{"formula": "C2HgN2Se2", "sg": "P2_1/c, #14", "xc": "PET-MAD-S 1.6+D3(BJ) (machine-learned potential)", "remark": "without LO-TO splitting", "highest zone-center phonon frequency [cm-1]": 2154}
{"formula": "austenitic MnNi2Ga", "xc": "DFT (PBEsol)", "remark": "without LO-TO splitting", "highest zone-center phonon frequency [cm-1]": 261}
{"formula": "CuAlI4", "sg": "I-4, #82", "xc": "DFT (PBEsol)", "remark": "without LO-TO splitting", "highest zone-center phonon frequency [cm-1]": 322}
{"formula": "MnInAl2", "sg": "I4/mmm, #139", "xc": "DFT (r2SCAN)", "remark": "doubtful; without LO-TO splitting", "highest zone-center phonon frequency [cm-1]": 270}
{"formula": "RbNa4CuO2Se", "sg": "P4/mmm, #123", "case": "cell parameters taken from KNa4CuO2Se", "xc": "r2SCAN+D3(BJ)", "remark": "without LO-TO splitting", "highest zone-center phonon frequency [cm-1]": 715}
{"formula": "L12 FePt3", "case": "-0.8% (001) biaxial strain", "xc": "MEAM (force field)", "remark": "not the ground state; without LO-TO splitting", "highest zone-center phonon frequency [cm-1]": 218}
{"formula": "Sr2Mg3O5", "sg": "Immm, #71", "case": "[001] axis strained uniaxially by +1.6%", "xc": "HISS", "remark": "without LO-TO splitting", "highest zone-center phonon frequency [cm-1]": 605}
{"formula": "CO2", "sg": "R-3c", "case": "at 3 GPa", "experimental value": "CO2 (alpha-CO2 (cubic), Pa-3): highest zone-centre phonon 2344 cm⁻¹ (film, 65 K, infrared transmission spectroscopy)", "xc": "rVV10", "remark": "without LO-TO splitting", "highest zone-center phonon frequency [cm-1]": 2330}
{"formula": "K4H3F", "sg": "I4/mmm, #139", "case": "pressure: 6 GPa", "xc": "DFT (PBEsol)", "remark": "without LO-TO splitting", "highest zone-center phonon frequency [cm-1]": 811}
{"formula": "CaCoMnGe2", "sg": "I-4m2, #119", "case": "+1% (001) biaxial strain", "xc": "DFT (r2SCAN)", "remark": "without LO-TO splitting", "highest zone-center phonon frequency [cm-1]": 250}
{"formula": "Ir2PtNi", "sg": "I-4m2", "case": "+0.75% biaxial strain in the (001) plane", "xc": "PET-OMat-S (machine-learned potential)", "remark": "without LO-TO splitting", "highest zone-center phonon frequency [cm-1]": 217}
{"formula": "Ba3ZrSn2O9", "sg": "P-3m1", "xc": "DFT (PBEsol)", "remark": "without LO-TO splitting", "highest zone-center phonon frequency [cm-1]": 770}